In experiments on unstrained ZrGeO4 (I41/a), the volume is 10.41 Å³/atom (diffraction). Within GAM, ZrGeO<sub>4</sub> (Cmmm, No. 65) (under biaxial strain of -3% in the (001) plane) is found to have a cell volume per atom of 11 Å3/atom.